CHf3N3Zr in No. 6, uniaxial strain ∥ [100]: +2.4%, transverse dimensions constant
functional: GGA-PBEsol
average nearest-neighbor distance: 2.275 angstrom
shortest C–neighbor distance in the first coordination shell: 2.266 angstrom
distance from carbon to the furthest atom in its first coordination sphere: 2.289 angstrom

Ba2HgO4Zn in No. 123, (001) plane strained biaxially by -1%
functional: PBE+D3
mean atomic volume: 18.6 Å³ per atom

B2C2InMg in No. 25
functional: LDA
D(E) averaged from about 0.2 eV below to about 0.2 eV above EF: 0.174 states/eV per atom

Ag2InSn in No. 187, -0.75% uniaxial strain parallel to [0001]
functional: PET-MAD-S 1.6 (machine-learned potential)
mean atomic volume: 21.3 Å³ per atom

GaBS2 in P-6m2, -2.4% biaxial strain in the (0001) plane
functional: LDA
mean atomic volume: 15.9 Å³ per atom

GeSi13 in No. 160, -1% uniaxial strain parallel to [1-100]
functional: GFN1-xTB (tight binding)
E_strained − E_unstrained: 0.844 meV atom⁻¹
uniaxial stress σ (positive in tension): -1.223 GPa

B2 NiMn in Pm-3m, +2% biaxial strain in the (001) plane
functional: MEAM (force field)
mean atomic volume: 11.6 Å³ per atom
observed: unstrained NiMn (Pm-3m): volume 13.23 Å³/atom (diffraction)

ClCuLaN in No. 160
functional: GGA-PBE
calculated lowest direct bandgap: 2.200 eV

AlN7Sc6 in No. 71
functional: SevenNet-0+D3(BJ) (machine-learned potential)
bulk modulus: 218 GPa

Au2Ge2Te5 in No. 164
functional: LDA
remark: doubtful
D(E) averaged from about 0.2 eV below to about 0.2 eV above EF: 0.433 states/eV per atom

GdO2 in No. 225, at p = 4 GPa
functional: WC
D(E) averaged from about 0.2 eV below to about 0.2 eV above EF: 0.705 states/eV per atom
average vF: 2.489 10⁵ m/s
spin polarization near EF: 99.99 %
largest atomic spin magnetic moment: 6.722 μB

Br2MnO2Zr in No. 25
functional: r2SCAN+rVV10
largest atomic spin magnetic moment: 4.480 μB

PtPd3Ge2Si2 in Pm, at 6 GPa
functional: GGA-PBEsol
D(E) averaged from about 0.2 eV below to about 0.2 eV above EF: 0.232 states/eV per atom

Al3As2P in No. 119
functional: PBE0
calculated VBM–CBM gap: 2.83 eV

Ni3Pt in No. 65
functional: GGA-PBEsol
D(E) averaged from about 0.2 eV below to about 0.2 eV above EF: 1.599 states/eV per atom
spin polarization near EF: -67.75 %
largest atomic spin magnetic moment: 0.755 μB

tetragonal lead titanium oxide in No. 99, at p = 2.5 GPa
functional: PBE0
calculated VBM–CBM gap: 3.51 eV

FeKSe2 in No. 15, (001) plane strained biaxially by -0.75%
functional: GGA-PBEsol
largest atomic spin magnetic moment: 2.683 μB
E_strained − E_unstrained: 0.450 meV atom⁻¹
average of the two in-plane principal stresses (tension taken as positive): -0.309 GPa
observed: unstrained FeKSe2 (C2/c): ordered moment 3 μB (powder, for Fe, neutron diffraction)

MgCdZnO3 in P3m1, -1.5% uniaxial strain along [1-100]
functional: WC
CBM effective mass: 0.19 m_e

Cd3STe2 in No. 8, at p = 1 GPa
functional: GGA-PBE
calculated lowest direct bandgap: 0.253 eV

Cu3CoNi2P3 in Amm2, -1% biaxial strain in the (010) plane
functional: GGA-PBE
DOS at the Fermi level: 0.523 states/eV per atom
E_strained − E_unstrained: 1.852 meV atom⁻¹

caesium hexafluoroarsenate (CsAsF6) in No. 148
functional: GGA-PBEsol
remark: doubtful
softest optical mode frequency at q = 0 (negative if unstable): 60.56 cm⁻¹

B2GaN2P in No. 156, at p = 4 GPa
functional: GLLB-SC
CBM effective mass: 0.32 m_e

ordered CdSe0.5Te0.5 in No. 156
functional: PBEsol+D3
enthalpy of formation: -0.42 eV atom⁻¹

InN6Sc2Y3 in No. 10, +1.5% uniaxial strain parallel to [100]
functional: HSEsol
calculated lowest direct bandgap: 1.545 eV

In2AlSb2As in Imm2
functional: GGA-PBEsol
enthalpy of formation: -0.13 eV atom⁻¹

Ag2Au3In2Sn3 in No. 6, at p = 6 GPa
functional: r²SCAN
lattice parameter a: 5.697 angstrom
unit cell dimension b: 3.938 angstrom
c-axis length: 9.875 angstrom
mass density: 10.96 g cm⁻³
average nearest-neighbor distance: 2.806 angstrom
shortest Sn–neighbor distance in the first coordination shell: 2.739 angstrom

AgMg in No. 166
functional: MACE-MPA-0 (machine-learned potential)
mean atomic volume: 19.0 Å³ per atom
observed: AgMg (Pm-3m): volume 16.85 Å³/atom (diffraction)

MoN3Ti2 in No. 71
functional: SevenNet-l3i5 (machine-learned potential)
enthalpy of formation: -1.22 eV atom⁻¹

GeHfN4Sn2 in No. 8
functional: LAK
reciprocal of the direction-averaged inverse hole effective mass: 0.580 m_e

boron antimonide (BSb), two-dimensional (2D) nanosheet
functional: GGA-PBEsol
average nearest-neighbor distance: 2.143 angstrom
distance between the outermost atomic planes: 0.000 angstrom
lattice parameter a: 3.712 angstrom
⟨d⟩ from the Sb site to its 3 NNs: 2.143 angstrom

NiPt3Si4 in No. 26, (001) plane strained biaxially by -1.5%
functional: GGA-PBE
lattice parameter a: 3.504 angstrom
unit cell dimension b: 11.71 angstrom
c-axis length: 5.606 angstrom
mass density: 10.92 g cm⁻³
average nearest-neighbor distance: 2.377 angstrom
shortest Ni–neighbor distance in the first coordination shell: 2.345 angstrom

HfTa2N3 in P-3m1
functional: r²SCAN
mass density: 14.77 g cm⁻³
average nearest-neighbor distance: 2.215 angstrom
lattice parameter a: 3.137 angstrom
c-axis length: 7.683 angstrom
⟨d⟩ from the Ta site to its 6 NNs: 2.212 angstrom